Calculated properties

Formula & Symmetry & experiment & Theory & Average volume per atom [Å³ per atom] \\
\hline
Ba2Au & Fm-3m & - & r²SCAN+rVV10 & 40 \\
CsSm2CuSe4 & Cmcm & volume 27.88 Å³/atom (diffraction) & DFT-PBE & 29 \\
hexagonal EuGaGe & P6$_3$/mmc & volume 23.68 Å³/atom (292 K, diffraction) & DFT (r2SCAN) & 23 \\
monoclinic H$_2$MgO$_5$P$_2$ & C2 & - & DFT-PBE & 25 \\
monoclinic BaO$_6$ & C2/c & - & DFT (r2SCAN) & 16 \\
hexagonal InLaPd & P-62m & - & DFT-PBE & 25 \\
tetragonal Na$_3$O$_4$ & P-4m2 & - & DFT (r2SCAN) & 13 \\
hexagonal HfNb$_2$O$_7$ & P6$_3$/mmc & - & DFT-PBE & 23 \\
SnO & R-3 & SnO (P4/nmm): volume 17.48 Å³/atom (diffraction) & optB86b-vdW & 22 \\
K2CrTe2 & C2/m & - & r²SCAN+rVV10 & 35 \\
Rb2MgSiS4 & F222 & - & r²SCAN+rVV10 & 28 \\
orthorhombic Ag$_4$Si$_2$Y & Cmmm & - & DFT (r2SCAN) & 18 \\
trigonal Cl$_6$RuTc & P-31m & - & r²SCAN+rVV10 & 23 \\
tetragonal CoO$_4$Te & I4$_1$md & - & r²SCAN+rVV10 & 11 \\
monoclinic BeCa$_2$PdPt$_2$ & C2/m & - & DFT-PBEsol & 17 \\
orthorhombic B$_4$Ca & Pnma & - & DFT (r2SCAN) & 10 \\